compound, system, theory, volume per atom [Å3/atom], observed
3R-LaCuO2, "biaxial ε∥ = +0.75%, (0001) plane", MACE-MPA-0 (machine-learned potential), 19, unstrained LaCuO2 (R-3m): volume = 18.10 Å³/atom (diffraction)